First-principles data

We ran r2SCAN on BeCdSe2 [#8] (remark: without LO-TO splitting) and found that its maximum zone-center phonon frequency (no LO-TO splitting) is 495 cm^-1.
When Al3Cu2PdZr3 [#189] is calculated with PBEsol, the formation energy per atom is -0.6 eV per atom.
When Cd2HgMg2Te5 [#44] is calculated with PBEsol, the minimum optical phonon frequency ω_min at the Γ point (imaginary modes negative) is 22.55 cm^-1.
When rhombohedral KNbO3 [R3m] (+1.5% uniaxial strain along [11-20]) is calculated with DD-r²SCANH, the theoretical minimum vertical band gap is 5.002 eV.
When Ca3SrNb2O9 [P-3m1] is calculated with LDA, the formation energy per atom is -3.3 eV per atom.
When CaCuSr2 [#99] is calculated with r2SCAN, the ρ_calc is 3.139 g cm⁻³, the ⟨dNN⟩ is 3.349 Å, the a-axis lattice constant is 3.827 Å, the unit-cell parameter c is 10.07 Å and the average distance from the Cu site to its 8 nearest neighbors is 3.218 Å.
We ran MACE-MPA-0 (machine-learned potential) on KLa2O2S4Ta [#2] and found that its atomic volume is 23 Å3/atom.
We ran PBEsol on Ca2NNiPt [#123] and found that its electronic density of states near the Fermi level (within about 0.4 eV) is 0.388 states/eV per atom.
When MgCd2Hg2Te5 [Imm2] is calculated with r2SCAN, the formation energy per atom is -0.5 eV per atom.
We ran r2SCAN on HgLi2S3SeSi [#8] and found that its atomic volume is 21 Å3/atom.
We ran PET-MAD-S 1.6 (machine-learned potential) on AgF6P [#225] and found that its formation energy per atom is -2.4 eV per atom.
We ran HSE06 on C3Hf4TaV [#156] and found that its electronic density of states near the Fermi level (within about 0.2 eV) is 0.469 states/eV per atom, its degree of spin polarisation around EF is 2.34 % and its maximum local spin moment is 0.678 μ_B.
When Cd6S3Se2Te [P3m1] is calculated with r2SCAN, the a-axis lattice constant is 4.299 Å, the unit-cell parameter c is 21.03 Å, the ρ_calc is 5.209 g cm⁻³ and the ⟨dNN⟩ is 2.598 Å.
We ran SevenNet-0 (machine-learned potential) on SrCO3 [R3m] (+1.5% uniaxial strain along [0001]) and found that its atomic volume is 14 Å3/atom. As measured, unstrained SrCO3 (Pnma) has a volume of 12.95 Å³/atom (diffraction).
We ran PBEsol on L11 PdPt [R-3m] and found that its formation energy per atom is 0.0 eV per atom.
When TiMoC [Pmn21] is calculated with PET-OMAD-S (machine-learned potential), the minimum optical phonon frequency ω_min at the Γ point (imaginary modes negative) is 151.2 cm^-1.
We ran SevenNet-l3i5 (machine-learned potential) on ZrMn2Co2Cu [Imm2] (remark: not the ground state) and found that its atomic volume is 13 Å3/atom.
We ran SOGGA on CuGaRhTi [#119] (in the unit cell of TiIrRhGa) and found that its theoretical E_gap is 0.0 eV.
When CaO4Ru [#88] (under biaxial strain of +1% in the (001) plane) is calculated with HSE06, the minimum optical phonon frequency ω_min at the Γ point (imaginary modes negative) is 95.60 cm^-1.
When MoS8Sn2Zr [#12] is calculated with r²SCAN+D3(BJ)-ATM+SOC, the electronic density of states near the Fermi level (within about 0.4 eV) is 0.432 states/eV per atom.
We ran mBEEF on CuMo7 [#123] (remark: doubtful: it includes the strain energy of another functional's geometry) and found that its formation energy per atom is 0.2 eV per atom.
We ran LDA on As2BrCISr2 [#8] (remark: doubtful: it includes the strain energy of another functional's geometry) and found that its formation energy per atom is -0.9 eV per atom.
We ran PBEsol on MoGaB4 [Immm] and found that its formation energy per atom is 0.0 eV per atom.
We ran GFN1-xTB (tight binding) on Mo3Se8W [#187] (-1.5% [11-20] uniaxial strain) (remark: doubtful: it relaxed to a cell whose proportions differ from the given one's by over 8%) and found that its minimum optical phonon frequency ω_min at the Γ point (imaginary modes negative) is 12.64 cm^-1.